## SnSi2CGe2 (Cm), +1.2% biaxial strain in the (001) plane
r²SCAN results
longest distance from Si to its first shell of neighbours: 2.093 Å
strain normal to the (001) plane: -0.732 %

## RuCo3Si4 (R3, rhombohedral)
PBE results
density of states within about 0.2 eV of the Fermi level: 0.556 states/eV per atom
spin polarisation near the Fermi level: -46.51 %
largest spin moment on one atom: 0.285 μB

## Ti3NbO8 (C2/m, monoclinic), biaxial ε_∥ = -3%, (001) plane
GFN1-xTB (tight binding) results
volume: 9.2 Å³ per atom

## MoWCa2O8 (C2, monoclinic), biaxial ε_∥ = -1%, (010) plane
PBE results
remark: doubtful
hole mass (harmonic mean over directions): 3.711 m_e

## WMoS4, sheet, +2% uniaxial strain in its plane, at right angles to a shortest lattice vector
r²SCAN results
lattice constant a: 3.169 Å
lattice constant b: 5.627 Å
mean distance to the nearest neighbour: 2.408 Å
height between the outermost atoms: 3.097 Å
shortest distance from S to its first shell of neighbours: 2.407 Å
longest distance from S to its first shell of neighbours: 2.434 Å

## AgBiCl4, sheet
PBE results
calculated band gap: 1.71 eV

## ordered Mg0.5Zn0.5O (R3m, rhombohedral), biaxial ε_∥ = +1.2%, (0001) plane
TPSS results
calculated smallest direct gap: 1.689 eV
measured: Mg0.5Zn0.5O (alloy, P63mc): band gap = 4.5 eV (film)

## ordered ZnTe0.75S0.25 (P-43m, cubic), biaxial ε_∥ = -2.4%, (001) plane
PBEsol results
remark: doubtful
static permittivity: 11.2

## YAlO3 (P3m1, trigonal)
GW (G0W0@PBE) results
calculated smallest direct gap: 4.371 eV

## MoO3 (Cmcm, orthorhombic)
rev-vdW-DF2 results
energy relative to the Pnma structure: 17.36 meV/atom

## Zn2HgCdSe4 (P3m1, trigonal), ordered, space group P3m1, 30% unlike pairs
Stillinger-Weber (force field) results
energy relative to the P3m1 order with 20% unlike pairs: -0.007 meV/atom

## In4Te2SeS (P3m1, trigonal), biaxial ε_∥ = +4.5%, (0001) plane
PET-MAD-S 1.6+D3(BJ) (machine-learned potential) results
energy relative to the unstrained cell: 27.61 meV/atom
mean in-plane stress, positive in tension: 2.921 GPa

## NiPd2Co (P4/mmm, tetragonal)
PBE results
net moment: 0.83 μB per atom

## Tl2CsScF6 (I4/m), at 2 GPa
PBEsol results
remark: doubtful
hole mass (harmonic mean over directions): 1.357 m_e

## AgCu2Sb (P3m1)
PBE results
density of states within about 0.4 eV of the Fermi level: 0.371 states/eV per atom

## ordered Ge0.75Si0.25O2 (R-3, rhombohedral), (0001) plane strained biaxially by +2.4%, remaining dimensions unchanged
PBE+D3 results
calculated band gap: 1.09 eV